r2SCAN predicts that CdGePSb (space group R3m) (on the lattice of CdGePAs) has a mean Fermi velocity of 4.116 10⁵ m/s.

GW (G0W0@PBE) predicts that B20 RuSi (at 3 gigapascals) (remark: doubtful: the step to a band edge, which was taken from another method's bands, may not hold here) has a calculated smallest direct gap of 0.465 eV. Measurements on RuSi (P213) at ambient pressure find a band gap of 0.31 eV (activated resistivity).

HSE06@PBE predicts that a 2D slab of tin selenide (SnSe) (both in-plane lattice constants changed by -1%) has an ionization energy of 4.2 eV.

r2SCAN predicts that rhombohedral AgHF₂ (space group R-3m, no. 166) has a shear modulus (Hill average) of 1.95 GPa, a Young's modulus (Hill average) of 5.78 GPa, an elastic constant C11 of 45.02 GPa, an elastic constant C12 of 42.35 GPa and an elastic constant C13 of 49.96 GPa.

MACE-MPA-0 (machine-learned potential) predicts that SrAl2TiO6 (space group Imm2) has a formation energy of -3.0 eV/atom.

r2SCAN+rVV10 gives wurtzite Si₀.₅Ge₀.₅ (space group P6₃mc, no. 186) a volume of 21 Å³/atom.

HSE06@PBE gives monoclinic magnesium cadmium zinc sulfide (Mg₃Cd₃Zn₂S₈) (space group C2/m, no. 12) (at 6 gigapascals) a calculated smallest direct gap of 2.031 eV.

PBEsol predicts that monoclinic tin zinc oxide (Sn₅ZnO₆) (space group Cm, no. 8) has a mean distance from the Sn site to its 5 nearest neighbours of 2.511 Å.

PBE+rVV10L predicts that trigonal NbTaSSe₃ (space group P3m1, no. 156) ((0001)-plane biaxial strain: +3%, cell clamped out of plane) (remark: doubtful) has a density of states within about 0.4 eV of the Fermi level of 0.701 states/eV per atom.

r2SCAN predicts that hexagonal molybdenum phosphide (MoP) (space group P6₃/mmc, no. 194) has a volume of 14 Å³/atom. Measurements on MoP (P-6m2) find a volume of 14.35 Å³/atom (diffraction).

PBE gives CoAg (space group P-6m2) a volume of 15 Å³/atom.

PBE gives cubic TaCd₃ intermetallic (space group Pm-3m, no. 221) (remark: without LO-TO splitting) a highest zone-center phonon frequency of 162 cm-1.

PBEsol predicts that TlInSeTe (space group Ima2) (+2% biaxial strain in the (010) plane) (remark: doubtful) has a mean electron effective mass of 0.42 m_e.

PBEsol predicts that Zr2CN (space group R-3m) (-0.75% biaxial strain in the (0001) plane) has a density of states within about 0.2 eV of the Fermi level of 0.251 states/eV per atom, a mean Fermi velocity of 8.135 10⁵ m/s, an energy relative to the unstrained cell of 2.321 meV/atom and a mean in-plane stress, positive in tension of -4.005 GPa.

HSE06@PBE gives trigonal ordered MoSe₁.₅Te₀.₅ (space group P3m1, no. 156) ((0001)-plane biaxial strain: +1.6%, cell clamped out of plane) a calculated band gap of 1.1 eV. In experiments on MoSe1.5Te0.5 (alloy, P63/mmc), the optical gap is 1.42 eV (1 layer, photoluminescence peak).

PBE+U gives orthorhombic sodium manganese vanadium oxide (NaMnVO₄) (space group Pnma, no. 62) a formation energy of -2.3 eV/atom.

PBE gives PbCl2-type BaI₂ a volume of 44 Å³/atom. In the lab, it shows a volume of 42.18 Å³/atom (diffraction).

HSE06@PBE gives orthorhombic LaInO3 (space group Pnma) a calculated band gap of 4.0 eV.

PBE gives rhombohedral PtRu₃ intermetallic (space group R-3m, no. 166) (cell parameters taken from PtNi₃) a density of states within about 0.2 eV of the Fermi level of 0.831 states/eV per atom and a mean Fermi velocity of 6.244 10⁵ m/s.

r2SCAN+D3(BJ) gives trigonal Mo₃WS₄Se₄ (space group P3m1, no. 156) (+1% equibiaxial strain in (0001)) a mean electron effective mass of 0.57 m_e.

PBE predicts that orthorhombic ordered Ta₁.₅Nb₀.₅Se₅ (space group Pmm2, no. 25) has a formation energy of -0.4 eV/atom.

r2SCAN gives Ru7Co (space group Pmmm) a density of states within about 0.2 eV of the Fermi level of 1.064 states/eV per atom, a spin polarisation near the Fermi level of -8.88 % and a largest spin moment on one atom of 1.841 μB.

PBEsol predicts that Ti3MoCN3 (space group Amm2) (-3% biaxial strain in the (001) plane) has a density of states within about 0.2 eV of the Fermi level of 0.306 states/eV per atom, an energy relative to the unstrained cell of 43.24 meV/atom and a mean in-plane stress, positive in tension of -25.28 GPa.

GLLB-SC predicts that orthorhombic ordered Hf₀.₇₅Zr₀.₂₅O₂ (space group Amm2, no. 38) (+1.5% equibiaxial strain in (001)) (remark: doubtful: the result may have an error that comes from the set-up or the analysis) has a calculated smallest direct gap of 7.244 eV.